In2GaSeS3 [P3m1], pressurized to 1.5 GPa; PBE+D3; computed band gap 0.00 eV
SnSSe, two-dimensional (2D) nanosheet; HSE03; computed band gap 1.54 eV
ZrSnS3Se [P3m1], uniaxial [1-100] strain of -0.75%; HSE06@PBE; computed band gap 1.11 eV
NbZr3O8 [Pmm2]; PBEsol; computed band gap 0.00 eV
IrNi3Sn4 [R3m]; r2SCAN; computed band gap 0.00 eV
Ti2W2Co5Ni [P4/mmm]; PBEsol; computed band gap 0.00 eV
tin monoxide (SnO) [Pmn2_1]; HSEsol; computed band gap 2.12 eV; vs measured: SnO (P4/nmm): band gap 0.7 eV
Pb2ZrSnS6 [Cm]; mBJ; computed band gap 1.72 eV
ilmenite-type LiNbO3 [R-3]; HSE06@PBE; computed band gap 5.88 eV; vs measured: LiNbO3 (R3c): optical gap 3.78 eV (single crystal, indirect, non-reduced crystal, optical absorption)
ordered Si0.5Ge0.375Sn0.125 [Pm], +2% equibiaxial strain in (001), other strain components zero; HSE06 (remark: doubtful: the step to a band edge, which was taken from another method's bands, may not hold here); computed band gap 0.68 eV
TiTaSi4 [Amm2], +0.75% equibiaxial strain in (001); PBEsol; computed band gap 0.00 eV
Cu2GeO4 [I-42m], on the lattice of Cu2SiO4; HSE06; computed band gap 0.00 eV
WVN2 [Pmma]; optB88-vdW; computed band gap 0.00 eV
ordered Sn0.5Ge0.25Si0.25Te2 [P-42m]; SCAN; computed band gap 0.00 eV
silver cobalt oxide (AgCoO2) [R-3m], +1.5% [0001]/[11-20] shear strain; PBE; computed band gap 0.37 eV
yttrium orthoaluminate (YAlO3) [I4/mcm]; GW (G0W0@PBE); computed band gap 5.50 eV